Simulation summary

When MgGa5O8 (F-43m) is calculated with r2SCAN meta-GGA, the bulk modulus is 182 GPa. We ran r2SCAN meta-GGA on tetragonal Ga2Nb2Y (I4/mmm) and found that its bulk modulus is 115 GPa. We ran r2SCAN meta-GGA on alpha-AgVO3 (C2/c) and found that its bulk modulus is 42 GPa. When Ca2Ru2SnSi (P4mm) is calculated with r2SCAN meta-GGA, the bulk modulus is 64 GPa. When monoclinic Ca3O12V5 (C2/c) is calculated with r²SCAN+U, the bulk modulus is 134 GPa. When monoclinic Fe2Pt8Ti (C2/m) is calculated with r2SCAN meta-GGA, the bulk modulus is 236 GPa. When cubic AlCrMnV (F-43m) is calculated with r2SCAN meta-GGA, the bulk modulus is 132 GPa. Experimentally, SrGeO3 (Pm-3m) has a bulk modulus of 203 GPa (powder, synchrotron X-ray diffraction at 22-55 GPa). When triclinic strontium germanate (P-1) is calculated with r2SCAN meta-GGA, the bulk modulus is 72 GPa. We ran r2SCAN meta-GGA on BaGa2O4 (C2) and found that its bulk modulus is 56 GPa. When orthorhombic Ga2N4Sr5 (Cmce) is calculated with r2SCAN meta-GGA, the bulk modulus is 57 GPa. When hexagonal CCr2Zn (P63/mmc) is calculated with r2SCAN meta-GGA, the bulk modulus is 150 GPa. As measured, FePd3 (Pm-3m) has a bulk modulus of 183 GPa (atomically ordered cubic (Cu3Au type), high-pressure powder neutron diffraction). We ran r2SCAN meta-GGA on L12 FePd3 and found that its bulk modulus is 187 GPa. When monoclinic Ge2RuSm2 (C2/m) is calculated with r2SCAN meta-GGA, the bulk modulus is 94 GPa. We ran r²SCAN+U on Bi5CoFe4O15 (P1) and found that its bulk modulus is 78 GPa. We ran r2SCAN meta-GGA on orthorhombic IrZr (Cmcm) and found that its bulk modulus is 200 GPa. When orthorhombic CsSe3YZn (Cmcm) is calculated with r²SCAN+rVV10, the bulk modulus is 29 GPa.